Computed values

[DFT-PBEsol] InAl3C3 (space group P-6m2, no. 187), carbon-site arsenic (4-fold site), 1 in 12: D(E) averaged from about 0.4 eV below to about 0.4 eV above E_F = 0.244 states/eV per atom
[DFT (r2SCAN)] sodium iridate (Na2IrO3) (space group C2/m, no. 12): D(E) averaged from about 0.4 eV below to about 0.4 eV above E_F = 0.354 states/eV per atom, spin polarization near the Fermi level = -67.45 %, highest spin magnetic moment among all atomic sites = 0.613 μ_B [measured: ordered moment 0.22 μB (for Ir, at a low temperature, by neutron diffraction, on a single crystal)]
[DFT-PBE] Hf4ZrCN4 (space group Cm, no. 8), neutral nitrogen-site vacancy (site 3 of 4), 30-atom cell: D(E) averaged from about 0.4 eV below to about 0.4 eV above E_F = 0.286 states/eV per atom
[DFT (LDA)] SnMoSe4 (space group P-6m2): D(E) averaged from about 0.4 eV below to about 0.4 eV above E_F = 0.324 states/eV per atom
[DFT-PBEsol] Nb6SiC2N3 (space group Amm2, no. 38): D(E) averaged from about 0.4 eV below to about 0.4 eV above E_F = 0.517 states/eV per atom
[DFT-PBEsol] AuCd (space group R-3m, no. 166): D(E) averaged from about 0.4 eV below to about 0.4 eV above E_F = 0.306 states/eV per atom
[DFT-PBEsol] Cd2NF (space group R-3m), neutral F vacancy, 28-atom cell (remark: doubtful): D(E) averaged from about 0.4 eV below to about 0.4 eV above E_F = 0.139 states/eV per atom
[DFT-PBE] HfZr3CN3 (space group Pmmm, no. 47): D(E) averaged from about 0.4 eV below to about 0.4 eV above E_F = 0.293 states/eV per atom